{"formula": "HfSiC2", "sg": "P6_3mc", "xc": "PBE", "C33 [GPa]": 357.9, "C44 [GPa]": 9.38, "Poisson's ratio (Voigt–Reuss–Hill average)": 0.397}
{"formula": "rocksalt InN", "sg": "Fm-3m", "case": "ε_biax = -0.75% in the (001) plane", "xc": "PBE", "D_calc [g cm⁻³]": 8.265, "nearest-neighbor distance averaged over all atoms [Å]": 2.336, "shortest N nearest-neighbour distance [Å]": 2.336, "maximum first-shell bond length around nitrogen [Å]": 2.370, "out-of-plane strain ε⊥ for the (001) orientation [%]": 0.695, "observed": "unstrained InN (wurtzite, P63mc): density 6.78 g/cm³"}
{"formula": "RbI", "sg": "Fm-3m", "case": "on the lattice of RbBr", "xc": "r2SCAN", "remark": "without LO-TO splitting", "maximum zone-center phonon frequency (no LO-TO splitting) [1/cm]": 113, "observed": "RbI (Fm-3m): highest zone-centre phonon 76 cm⁻¹ (film, far-infrared transmission)"}
{"formula": "HfTiN2", "sg": "P-3m1", "xc": "PBE", "volume [Å³/atom]": 11.1}
{"formula": "cubic GeS", "sg": "Fm-3m", "xc": "PBE", "D_calc [g cm⁻³]": 4.338, "nearest-neighbor distance averaged over all atoms [Å]": 2.716, "cell parameter a [Å]": 5.432, "⟨dNN⟩ (S site, 6-fold coordination) [Å]": 2.716, "observed": "GeS (amorphous): density 3.31 g/cm³ (red-brown form, specific gravity)"}
{"formula": "AgCu3O2", "sg": "R-3m", "xc": "AM05", "remark": "without LO-TO splitting", "maximum zone-center phonon frequency (no LO-TO splitting) [1/cm]": 608}
{"formula": "ordered Mo0.5W0.5Se2", "sg": "P-6m2", "xc": "PBE+D3(BJ)", "D_calc [g cm⁻³]": 8.352, "nearest-neighbor distance averaged over all atoms [Å]": 2.530, "cell parameter a [Å]": 3.276, "lattice parameter c [Å]": 12.74, "⟨dNN⟩ (Mo site, 6-fold coordination) [Å]": 2.526}
{"formula": "ordered Sn0.125Ge0.875", "sg": "Amm2", "case": "+2% uniaxial deformation along [100]", "xc": "GFN1-xTB (tight binding)", "N(E) within ~0.2 eV of EF [states/eV per atom]": 0.038, "E_strain [meV/atom]": 2.396, "uniaxial stress (tension positive) [GPa]": 1.409}
{"formula": "Ta3AlC2", "sg": "P63/mmc", "case": "+2% uniaxial strain along [0001]", "xc": "PBE", "N(E) within ~0.4 eV of EF [states/eV per atom]": 0.182}
{"formula": "Ru3Ag", "sg": "Immm", "xc": "r²SCAN+rVV10", "N(E) within ~0.2 eV of EF [states/eV per atom]": 1.183, "mean magnitude of the group velocity on the Fermi surface [10⁵ m/s]": 2.870}
{"formula": "Mn2CuAuIn8", "sg": "P422", "case": "+2% uniaxial deformation along [110]", "xc": "PBE", "volume [Å³/atom]": 21.6}
{"formula": "Nb2CS2", "case": "free-standing 2D crystal", "xc": "PBEsol", "work function φ [eV]": 5.56}
{"formula": "SnTiO4", "sg": "P-3m1", "case": "on the lattice of GeTiO4", "xc": "PBEsol", "nearest-neighbor distance averaged over all atoms [Å]": 1.749, "⟨dNN⟩ (Sn site, 4-fold coordination) [Å]": 1.827}
{"formula": "CuAu-ordered Ga2PAs", "sg": "P-4m2", "case": "-0.5% uniaxial strain along [001]", "xc": "PBEsol", "remark": "doubtful", "mean electronic dielectric constant ε∞": 12.19}
{"formula": "ordered W0.5Mo0.5O3", "case": "free-standing 2D crystal", "xc": "TPSS", "remark": "doubtful", "EA [eV]": 8.67}
{"formula": "AlTaO4", "sg": "Cm", "case": "Cm ordered phase, 50% dissimilar pairs", "xc": "r2SCAN", "ΔE relative to the Cmc21 configuration [meV/atom]": -33.12}
{"formula": "ordered W0.5Mo0.5S2", "case": "free-standing 2D crystal, biaxial in-plane strain ε = +0.75%", "xc": "HSE06@PBE", "IP [eV]": 6.00}
{"formula": "NbSnS4", "sg": "P-3m1", "xc": "r²SCAN+rVV10", "volume [Å³/atom]": 21.3}
{"formula": "CeOTe", "sg": "P3m1", "case": "ε_biax = -1.6% in the (11-20) plane", "xc": "PBE", "volume [Å³/atom]": 24.9}
{"formula": "beta-Si3N4", "sg": "P6_3/m", "case": "(0001)-plane biaxial strain: +3.6%, cell clamped out of plane", "xc": "HSE06@PBE", "calculated band gap Eg [eV]": 5.46, "observed": "unstrained Si3N4 (amorphous): band gap 5.0 eV (stoichiometric)"}
{"formula": "ordered AlSe0.25S0.75", "sg": "Pm", "xc": "r2SCAN", "calculated band gap Eg [eV]": 2.09}
{"formula": "TiTaRu2", "sg": "P4/mmm", "xc": "PBEsol", "incompressibility [GPa]": 251}
{"formula": "Li3SrAlTe4", "sg": "P-43m", "xc": "PET-OMat-S (machine-learned potential)", "volume [Å³/atom]": 31.9}
{"formula": "PbCdTe2", "sg": "R3m", "xc": "optB88-vdW", "orientationally averaged effective hole mass (harmonic average) [mₑ]": 0.352}